{"compound": "V2S5", "space_group": "P21/m", "system": "+1% biaxial strain in the (001) plane", "method": "TPSSh", "calculated min. direct gap [eV]": 0.421}
{"compound": "trigonal PbHf2Sr3O9", "space_group": "P-3m1", "method": "PBEsol0", "calculated min. direct gap [eV]": 6.073}
{"compound": "trigonal GaB2P3", "space_group": "P3m1", "system": "under 8 GPa", "method": "r²SCAN", "remark": "doubtful: the gap is so narrow that the bands may be crossed or inverted", "calculated min. direct gap [eV]": 1.629}
{"compound": "rhombohedral potassium hexafluoroarsenate (KAsF6)", "space_group": "R-3", "system": "uniaxial strain ε = -3% along [0001]", "method": "HSE", "calculated min. direct gap [eV]": 8.176}
{"compound": "monoclinic Au2N2C2SO", "space_group": "Pm", "system": "under biaxial strain of +3% in the (001) plane", "method": "TPSSh", "calculated min. direct gap [eV]": 3.121}
{"compound": "chalcopyrite AGSe", "system": "uniaxial ε_[110] = +2.4%, ε⊥ = 0", "method": "GGA-PBEsol", "calculated min. direct gap [eV]": 0.201, "experiment": "unstrained AgGaSe2 (I-42d): band gap = 1.83 eV"}
{"compound": "cubic boron arsenide", "method": "PBEsol+D3(BJ)", "calculated min. direct gap [eV]": 3.407, "experiment": "smallest direct gap = 4.12 eV (zinc blende, 300 K, spectroscopic ellipsometry)"}
{"compound": "Ge2SnS2Te", "space_group": "P3m1", "method": "rev-vdW-DF2", "calculated min. direct gap [eV]": 0.511}
{"compound": "monoclinic KHClI", "space_group": "Pm", "system": "under 4 GPa", "method": "DD-r²SCANH", "calculated min. direct gap [eV]": 6.105}
{"compound": "MgHgSn2P4", "space_group": "I-4", "system": "+1.6% uniaxial strain along [001], other dimensions held", "method": "LMBJ", "calculated min. direct gap [eV]": 1.189}
{"compound": "orthorhombic lanthanum gallate", "space_group": "Pnma", "system": "applied [100]–[010] shear of +3.6%", "method": "HSE", "calculated min. direct gap [eV]": 5.506, "experiment": "unstrained LaGaO3 (Pnma): band gap = 4.4 eV"}
{"compound": "monoclinic ScInGe2O7", "space_group": "C2", "method": "r²SCAN0", "calculated min. direct gap [eV]": 5.901}
{"compound": "rhombohedral AgNaF6", "space_group": "R-3", "system": "uniaxial strain ε = +1% along [1-100]", "method": "LDA", "calculated min. direct gap [eV]": 1.105}
{"compound": "trigonal ZrTlLiF6", "space_group": "P312", "system": "under biaxial strain of -3% in the (0001) plane", "method": "LAK", "calculated min. direct gap [eV]": 5.725}
{"compound": "tetragonal Sc2Sr2O5", "space_group": "P4/mmm", "method": "r²SCAN+D3(BJ)", "calculated min. direct gap [eV]": 2.485}
{"compound": "tetragonal VYS4", "space_group": "I41/amd", "method": "HSE", "calculated min. direct gap [eV]": 1.542}
{"compound": "triclinic In3ZnSbTe4", "space_group": "P1", "system": "keeping the ZnIn3AsTe4 lattice", "method": "r²SCAN", "calculated min. direct gap [eV]": 1.252}
{"compound": "monoclinic yttrium sesquiselenide (Y2Se3)", "space_group": "C2/c", "system": "keeping the Sc2Se3 lattice", "method": "evGW0@r²SCAN", "calculated min. direct gap [eV]": 1.689}
{"compound": "monoclinic SnHfO4", "space_group": "P21/c", "method": "HSE", "calculated min. direct gap [eV]": 4.383}
{"compound": "orthorhombic AuC2N3", "space_group": "Cmcm", "method": "DSH", "calculated min. direct gap [eV]": 4.850}
{"compound": "monoclinic PbSrC4N4S4", "space_group": "C2", "system": "keeping the BaPbC4N4S4 lattice", "method": "DD-r²SCANH", "calculated min. direct gap [eV]": 5.163}
{"compound": "tetragonal PbCa3S4", "space_group": "P4/mmm", "system": "under 8 GPa", "method": "DD-RSH-CAM", "calculated min. direct gap [eV]": 1.448}
{"compound": "rhombohedral AlGa3P3Sb", "space_group": "R3m", "method": "HSE", "calculated min. direct gap [eV]": 0.673, "harmonic average of the effective mass of holes over crystal directions [m_e]": 0.205}
{"compound": "trigonal Zn2LiCsP2", "space_group": "P-3m1", "method": "TASK", "calculated min. direct gap [eV]": 2.024}